DFT results

1. Hf2ZrS4Se2 (space group Cm), 2D sheet, 2 layers: rVV10 VBM depth below vacuum 6.06 eV
2. M'-type YTaO4: DD-r²SCANH calculated largest gap near E_F 6.670 eV, calculated ε(lowest unoccupied) − ε(highest occupied) 6.670 eV [measured: optical gap 5.1 eV (at an unstated temperature, from absorption and luminescence, on a powder)]
3. Cs2TlTiBr6 (space group I4/mmm), Se substitutional on Br (Se_Br), 1 in 18: DFT (r2SCAN) total spin magnetic moment of the cell 2 μ_B, max. atomic spin moment m_s 0.881 μ_B
4. Au4In3SbO8 (space group R-3m): SevenNet-0 (machine-learned potential) elastic Debye temperature θ_D 206.9 K
5. ringwoodite (Mg2SiO4), Pt substitutional on Si (Pt_Si), 1 in 8: PBEsol+U total spin magnetic moment of the cell 1.999 μ_B, max. atomic spin moment m_s 1.064 μ_B
6. In2Ga3P4As (space group Imm2), (100) surface, 4.0 Å film: DFT (r2SCAN) VBM depth below vacuum 5.44 eV
7. Ni6SnSe2 (space group I4mm): DFT (r2SCAN) electronic density of states near the Fermi level (within about 0.2 eV) 0.620 states/eV per atom
8. Pb6SnSe2Te5 (space group I4mm), As substituting for Te (site 1 of 5), 20% As: DFT (PBEsol) (remark: doubtful) total spin magnetic moment of the cell 0.174 μ_B, max. atomic spin moment m_s 0.079 μ_B
9. K2SiP2 (space group Ibam): DFT (PBEsol) incompressibility 27 GPa
10. Co2AuSe4 (space group I41/amd), neutral Co vacancy, 28-atom cell: r²SCAN+rVV10 electronic density of states near the Fermi level (within about 0.4 eV) 0.495 states/eV per atom
11. Mg5In2Ga (space group I4/mmm), (100) surface, 4.5 Å film: PET-OMAD-S (machine-learned potential) surface energy 0.63 J m-2
12. PdZn5, (010)-oriented film, about 12 Å thick: DFT (PBEsol) electronic density of states near the Fermi level (within about 0.2 eV) 0.266 states/eV per atom
13. Ag2Zn2AlGaSe6 (space group P1): PET-OMAD-S (machine-learned potential) S-wave velocity of the polycrystalline material 1.996 km/s, elastic Debye temperature θ_D 232.5 K
14. MnPt8 (space group I4/mmm): PBEsol+DMFT largest long-lived d-shell local moment in the paramagnetic state 3.895 μ_B, largest equal-time local magnetic moment of any d shell 4.008 μ_B
15. 12H-CdI2 (space group P-3m1), sheet, 1 layer: vdW-DF-cx (remark: doubtful: it includes the strain energy of another functional's geometry) formation energy -0.80 eV per atom
16. chalcopyrite CuBSe2, Ga substitutional on B (Ga_B), 1 in 8: DFT (PBEsol) substitutional energy -0.89 eV